DFT results

BaCdAsF (P4/nmm), +1.5% uniaxial strain along [001] / PBEsol+D3(BJ) / volume: 21.7 Å³/atom
Sc<sub>2</sub>VPO<sub>8</sub> (I-4m2), at 1.5 GPa / vdW-DF3-opt2 / hole mass (harmonic mean over directions): 4.952 m_e
ZnTe (F-43m), +3.6% shear strain between [110] and [001] / HISS / calculated band gap: 2.51 eV; vs expt.: unstrained ZnTe (F-43m): band gap = 2.26 eV (298 K)
WRh (Amm2) / vdW-DF3-opt2 / calculated band gap: 0.00 eV; vs expt.: WRh (phase not stated): band gap = 0 eV (a metal, no gap)
cubic perovskite potassium tantalate, -1% biaxial strain in the (110) plane / PBEsol / energy relative to the unstrained cell: 3.526 meV/atom / mean in-plane stress, positive in tension: -4.245 GPa
Co4Ir2MoTi (Amm2, no. 38) / SevenNet-0 (machine-learned potential) / formation energy: -0.30 eV/atom
FeMn2PtNi4 (Pmmm) / HISS (remark: not the ground state) / net magnetic moment: 1.94 μB/atom
Ag<sub>9</sub>Li (P4/m) / SevenNet-0 (machine-learned potential) / volume: 17.7 Å³/atom
Mg2PbSe2Te (Cmc21), on the lattice of Mg2CdSe2Te / PBE0 / calculated band gap: 2.90 eV
Pt2Mo-type VNi<sub>2</sub> (Immm) / r2SCAN / density of states within about 0.2 eV of the Fermi level: 0.819 states/eV per atom / mean Fermi velocity: 3.619 10⁵ m/s
Li<sub>2</sub>InAlS<sub>2</sub>TeSe (P1) / HSE06 (remark: doubtful: it includes the strain energy of another functional's geometry) / formation energy: -1.08 eV/atom
Heusler MnPd2Sb (Fm-3m) / PBEsol (remark: without LO-TO splitting) / highest zone-center phonon frequency: 165 cm-1
MnRuFeAl (F-43m) / optPBE-vdW (remark: not the ground state) / elastic constant C12: 137.7 GPa / elastic constant C44: 145.1 GPa / largest spin moment on one atom: 2.454 μB / Poisson's ratio (Hill average): 0.250 / longitudinal speed of sound in a polycrystal: 6.609 km/s / transverse speed of sound in a polycrystal: 3.815 km/s
NaFeAlH<sub>6</sub> (P312), +1.5% biaxial strain in the (0001) plane, other dimensions held / WC / calculated smallest direct gap: 0.982 eV
ScSi<sub>2</sub> (scandium disilicide) (I4/mmm) / HSE06 / calculated band gap: 0.00 eV
Zr<sub>2</sub>FeIr<sub>2</sub>CoAl<sub>2</sub> (P-4m2) / PBEsol / volume: 14.6 Å³/atom
stannite copper zinc germanium selenide (I-42m), at 2 GPa / PBEsol / calculated band gap: 0.00 eV; vs expt.: Cu2ZnGeSe4 (tetragonal) at ambient pressure: band gap = 1.63 eV
ScHf<sub>2</sub>TaC<sub>4</sub> (P2/m) / HSE06 (remark: doubtful: it includes the strain energy of another functional's geometry) / formation energy: -0.94 eV/atom
In<sub>3</sub>PbBi (P2<sub>1</sub>/m) / PBEsol / density: 9.068 g/cm³ / mean distance to the nearest neighbour: 3.248 Å / lattice constant a: 4.855 Å / lattice constant b: 4.898 Å / lattice constant c: 11.91 Å / β of the conventional cell: 100.4 °
scheelite-type calcium tungstate, +2% biaxial strain in the (100) plane / PET-OMat-S (machine-learned potential) (remark: doubtful: this method may have relaxed the cell to another structure than the given one) / energy relative to the unstrained cell: -3.812 meV/atom / mean in-plane stress, positive in tension: 0.081 GPa
NiPdSi<sub>2</sub> (P4mm) / r2SCAN / volume: 12.8 Å³/atom
Au5Zn4Pb (P4/mmm) / r2SCAN / density: 13.94 g/cm³ / mean distance to the nearest neighbour: 2.759 Å / lattice constant a: 3.210 Å / lattice constant c: 16.80 Å / mean distance from the Pb site to its 14 nearest neighbours: 3.334 Å
FeCo2Ni (P2/m) / PBEsol / density of states within about 0.2 eV of the Fermi level: 0.881 states/eV per atom / mean Fermi velocity: 2.946 10⁵ m/s / spin polarisation near the Fermi level: -59.05 % / largest spin moment on one atom: 2.527 μB
KRhF<sub>6</sub> (R-3) / r2SCAN (remark: doubtful) / lattice constant a: 7.370 Å / lattice constant c: 7.200 Å; vs expt.: a = 7.406, c = 7.271 Å (single crystal, 158 K, single-crystal XRD)